DFT results

Calculations on PtCuAl$_2$ (Cmme) with DFT-LDA yield a N(E) within ~0.2 eV of E$_F$ of 0.207 states/eV per atom.

Calculations on Na$_3$NbSe$_4$ (I-43m) with PET-OMat-S (machine-learned potential) yield a volume of 26.7 Å³ per atom.

With DFT (PBEsol), we obtain for Li$_2$PdSb (F-43m) an electron-phonon coupling strength λ of 0.411 and an electronic mean free path at T = 300 K of 9.261 nm.

With HSE06 hybrid DFT, we obtain for LiCaCl$_3$ (R3c) a harmonic mean of the directional hole effective masses of 1.323 mₑ, a Voigt–Reuss–Hill shear modulus of 12.45 GPa, an aggregate Young's modulus Y (VRH) of 31.67 GPa, a second-order elastic constant C$_{11}$ of 43.80 GPa, a second-order elastic constant C$_{12}$ of 18.87 GPa and a second-order elastic constant C$_{13}$ of 12.96 GPa.

With r2SCAN meta-GGA, we obtain for zinc-blende beryllia ((110) plane strained biaxially by +2%) a volume of 7.1 Å³ per atom. Experiment gives unstrained BeO (P63mc) a volume of 6.90 Å³/atom (diffraction).

Calculations on Sr$_2$Sc$_2$Si$_2$O (I4/mmm) with DFT (PBEsol) yield a frequency of the lowest Γ-point optical mode (negative values denote imaginary frequencies) of 104.9 cm^-1.

Calculations on Y$_3$SeS$_2$ (P-3m1) with r2SCAN+SOC yield a N(E) within ~0.2 eV of E$_F$ of 0.471 states/eV per atom.

Calculations on Sr$_2$SF$_2$ (P-3m1) with vdW-DF-C09 yield a volume of 20.3 Å³ per atom.

Calculations on 2H-MoTe2 (P63/mmc) (+1% uniaxial strain along [11-20]) with r2SCAN+rVV10 yield a frequency of the lowest Γ-point optical mode (negative values denote imaginary frequencies) of 23.31 cm^-1.

Calculations on VAg$_3$Au (Cmcm) with SevenNet-0 (machine-learned potential) (remark: not the ground state) yield a formation enthalpy of 0.17 eV/atom.

Calculations on ordered CdBeS$_{0.5}$Se$_{1.5}$ (P3m1) with SevenNet-0 (machine-learned potential) yield a second-order elastic constant C$_{44}$ of 13.90 GPa, a VRH Poisson's ratio of 0.354, a polycrystalline longitudinal elastic wave velocity v$_l$ of 4.221 km s⁻¹, a polycrystalline shear wave velocity of 2.007 km s⁻¹ and a Debye temperature Θ$_D$ from the average sound velocity of 238.3 K.

Calculations on zinc silicon nitride (ZnSiN$_2$) (R3m) (fixed ZnGeN$_2$ cell) with r2SCAN meta-GGA yield a frequency of the lowest Γ-point optical mode (negative values denote imaginary frequencies) of 177.5 cm^-1.